| crystal | space group | functional | mean atomic volume [Å³ per atom] | measured |
|---|---|---|---|---|
| Ba$_{2}$InTe$_{5}$Y | Cmc2$_{1}$ | r2SCAN+rVV10 | 36.4 | volume = 35.49 Å³/atom (153 K, diffraction) |
| MgHg2Cd2Se5 | C2 | r2SCAN+rVV10 | 28.1 | - |
| OsW7S16 | Cm | HSE06+D3 | 16.8 | - |
| AlMg$_{31}$P$_{32}$Ru$_{32}$ | Cm | r2SCAN | 14.5 | - |
| NiGeSi | F-43m | r2SCAN | 14.2 | - |
| Mg2TeSe | I-42d | r2SCAN+rVV10 | 29.5 | - |
| RhSr$_{4}$ | Cmce | r2SCAN | 44.8 | - |
| Hf$_{3}$Nb$_{3}$Sn$_{2}$ | R32 | r2SCAN | 20.1 | - |
| HgMg$_{2}$ | Pnma | r2SCAN | 20.9 | volume = 21.05 Å³/atom (diffraction) |
| Al$_{3}$BaNi$_{2}$ | P6/mmm | r2SCAN | 18.2 | - |
| Ca3WO6 | P21/c | HSEsol | 12.5 | volume = 12.91 Å³/atom (diffraction) |
| Ba24Nb15SbO64 | R3m | r2SCAN | 17.4 | - |
| AsCu$_{3}$Se$_{4}$ | I-42m | r2SCAN+rVV10 | 21.1 | - |
| Mg$_{2}$O$_{8}$Ti$_{3}$ | P6$_{3}$mc | HSE06 | 10.8 | - |
| HfN$_{4}$Sc$_{5}$ | C2/m | r2SCAN+rVV10 | 13.9 | - |
| ClMgS$_{2}$Sb | C2/m | r2SCAN+rVV10 | 22.3 | - |
| Ge$_{6}$Ir$_{7}$Zr$_{4}$ | Im-3m | r2SCAN | 16.1 | - |
| Ti$_{4}$V$_{3}$ | P2$_{1}$/m | PBEsol | 15.0 | - |
| As$_{24}$Ga$_{31}$NbSb$_{8}$ | R3m | r2SCAN+rVV10 | 24.1 | - |
| TaRu5Si4 | R-3m | r2SCAN | 13.1 | - |
| Sb$_{2}$SeY$_{3}$ | Immm | r2SCAN | 27.9 | - |
| Cu$_{24}$MnS$_{32}$Sn$_{3}$W$_{4}$ | I-42m | r2SCAN | 18.6 | - |
| Mo$_{3}$Nb$_{6}$Ti | P2$_{1}$/m | r2SCAN | 17.0 | - |
| AsCuTe | Pnma | r2SCAN | 24.7 | - |